α-PbF₂ (Pnma), In on the Pb site (InPb), 12.5% In doping by DFT (PBEsol) → calculated largest gap near EF 2.207 eV, calculated E_LUMO − E_HOMO 0.344 eV [measured: undoped PbF2 (cubic, Fm-3m): band gap 5.0 eV]
ordered W₀.₅Mo₀.₅S₂ (P3̄m1) by HSE06 hybrid DFT → calculated largest gap near EF 1.345 eV, calculated E_LUMO − E_HOMO 1.345 eV [measured: W0.5Mo0.5S2 (alloy, P63/mmc): band gap 1.4 eV (photoluminescence at ambient conditions)]
ordered Sc₀.₅In₀.₂₅Ga₀.₂₅N (P2₁/m), Cd on the Ga site (CdGa), 1 of 4 replaced by HSE06 hybrid DFT → calculated largest gap near EF 1.679 eV, calculated E_LUMO − E_HOMO 0.000 eV, total magnetization of the cell 1 Bohr magnetons, maximum atom-resolved spin moment 0.216 Bohr magnetons
galena (PbS) (Fm3̄m), neutral interstitial O (Oᵢ), calculated in a cell of 32 atoms by HSE06 hybrid DFT → calculated largest gap near EF 0.648 eV, calculated E_LUMO − E_HOMO 0.648 eV [measured: undoped PbS (Fm-3m): band gap 0.41 eV (bulk)]
montroydite (HgO), neutral Hg vacancy (VHg), calculated in a cell of 32 atoms by HSE06@PBE (remark: doubtful) → calculated largest gap near EF 1.622 eV [measured: undoped HgO (Pnma): band gap 2.19 eV (photoconductivity)]
ordered GaAs₀.₇₅P₀.₂₅ (Cm), neutral P antisite on the As site (PAs) (site 3 of 3), calculated in a cell of 32 atoms by DFT (PBEsol) → calculated largest gap near EF 0.721 eV, calculated E_LUMO − E_HOMO 0.721 eV [measured: GaAs0.75P0.25 (alloy, F-43m): band gap 1.72 eV (film, photoluminescence)]
MgZn2O3 (P3m1), neutral O vacancy (site 5 of 6), 36-atom cell by HSE06@PBE → calculated largest gap near EF 1.711 eV, calculated E_LUMO − E_HOMO 1.711 eV [measured: MgZn2O3 (alloy, P63mc): band gap 3.99 eV (film, optical transmission)]
ordered NaCl₀.₅Br₀.₅ (R3̄m) by HSE06 hybrid DFT → calculated largest gap near EF 5.810 eV, calculated E_LUMO − E_HOMO 5.810 eV